First-principles data

When B2 AgSc [Pm-3m] is calculated with GGA-PBEsol, the density is 6.568 g/cm³, the mean distance to the nearest neighbour is 2.928 Å, the lattice constant a is 3.381 Å and the mean distance from the Sc site to its 8 nearest neighbours is 2.928 Å. When AgSc (Pm-3m) is measured, a = 3.412 Å (diffraction).